BaCdH4F8 (F222) | HSE | cell volume per atom: 13 Å³/atom
Fe4CoMn4 (I4/mmm) | SevenNet-l3i5 (machine-learned potential) | cell volume per atom: 11 Å³/atom
RbAuSe (Cmcm), biaxial ε∥ = -1%, (001) plane | GGA-PBEsol | cell volume per atom: 32 Å³/atom; vs lab value: unstrained RbAuSe (Cmcm): volume = 31.76 Å³/atom (diffraction)
CdMg4S2Se3 (Imm2) | PET-OMAD-S (machine-learned potential) | cell volume per atom: 25 Å³/atom